Computed values

KRbNaHoF₆ (P4/nmm) was studied in SevenNet-l3i5 (machine-learned potential), where its volume equals 18.5 Å³/atom. MnTiF₆ (Fm-3m) was studied in DD-r2SCANH, where its magnetic moment equals 0.62 μB/atom. Within r²SCAN, Ta₇Ni (Im-3m) (+2.25% biaxial strain in the (110) plane, other dimensions held) (remark: doubtful) is found to have an energy relative to the unstrained cell of 22.16 meV/atom. Within DFT-LDA, spinel Y₂CdS₄ (Fd-3m) is found to have an electron effective mass of 0.20 m_e. Within r2SCAN0, Ca6MoWO12 (R-3) (+2% uniaxial strain along [11-20]) is found to have a theoretical band gap of 5.13 eV. Ir₇Hg (Fm-3m) (-0.5% biaxial strain in the (111) plane) was studied in GGA-PBEsol, where its density of states within about 0.2 eV of the Fermi level equals 1.033 states/eV per atom, its energy relative to the unstrained cell equals 1.581 meV/atom and its mean in-plane stress, positive in tension equals -3.450 GPa. Within r²SCAN, TaPt7 (C2/m) is found to have a lattice constant a of 8.911 Å, a lattice constant b of 3.918 Å, a lattice constant c of 7.966 Å, a density of 20.71 g/cm³, a mean distance to the nearest neighbour of 2.754 Å and a β of the conventional cell of 116.9 °. Within r2SCAN+rVV10, MgCu₂Cl₆ (C2/m) is found to have a volume of 21.0 Å³/atom. Within vdW-DF3-opt2, Ba2TcSe4 (I4/mmm) is found to have a density of states within about 0.2 eV of the Fermi level of 0.658 states/eV per atom. IrRh₄ (I4/m) was studied in r²SCAN, where its elastic constant C33 equals 483.0 GPa, its elastic constant C44 equals 213.6 GPa, its Poisson's ratio (Hill average) equals 0.253, its longitudinal speed of sound in a polycrystal equals 6.092 km/s, its transverse speed of sound in a polycrystal equals 3.501 km/s and its elastic Debye temperature equals 482.6 K. Within GGA-PBEsol, Cr₃B₄ (Immm) (-2.4% uniaxial strain along [001]) is found to have a volume of 7.7 Å³/atom. Experiment gives unstrained Cr3B4 (Immm) a volume of 8.20 Å³/atom (diffraction). Within r2SCAN+rVV10, PtSnSe₃ (C2/m) is found to have a density of 6.816 g/cm³, a mean distance to the nearest neighbour of 2.487 Å, a lattice constant a of 15.60 Å, a lattice constant b of 3.748 Å, a lattice constant c of 9.695 Å and a β of the conventional cell of 108.7 °. Cd2Sn2AsSb3 (C2) (-2.25% biaxial strain in the (100) plane) was studied in r²SCAN, where its longest distance from As to its first shell of neighbours equals 2.647 Å and its strain normal to the (100) plane equals 2.656 %. Na2PtC6N6 (P-31m) (+1.5% biaxial strain in the (0001) plane) was studied in HSE, where its volume equals 17.7 Å³/atom. Within HSE, Mg3S2Te (Immm) is found to have a theoretical smallest direct gap of 1.666 eV. In3S4 (Fd-3m) (+1% biaxial strain in the (001) plane) was studied in r²SCAN, where its density equals 4.625 g/cm³, its mean distance to the nearest neighbour equals 2.590 Å, its shortest distance from S to its first shell of neighbours equals 2.562 Å, its longest distance from S to its first shell of neighbours equals 2.686 Å and its strain normal to the (001) plane equals -1.422 %.